NdPb2VO6 in C2/c
functional: PBE+U
formation energy from the elements: -2.33 eV per atom

rock-salt RbI
functional: DFT-LDA
cell volume per atom: 44.8 Å³ per atom
lab value: volume 49.47 Å³/atom (diffraction)

LaYH6O6 in P-6, -1.2% biaxial strain in the (0001) plane
functional: GGA-PBEsol
conduction-band effective mass: 0.54 m_0

PbVN2 in R-3m, at 8 GPa
functional: GGA-PBEsol
mean Fermi speed: 4.182 10⁵ m/s

BiAs in R3m
functional: GGA-PBE
calculated electronic band gap: 0.00 eV

PbCd3Se2Te2 in Pm, -1.6% biaxial strain in the (010) plane
functional: GGA-PBE
cell volume per atom: 34.7 Å³ per atom

SnPbSSe, sheet, +0.75% biaxial strain in its plane
functional: HSE06@PBE
calculated direct band gap: 1.189 eV

TaVN2 in P-6m2, +1.2% biaxial strain in the (10-10) plane
functional: PET-MAD-S 1.6 (machine-learned potential)
total energy per atom referenced to zero strain: 6.128 meV/atom
mean biaxial stress (tension positive): 8.409 GPa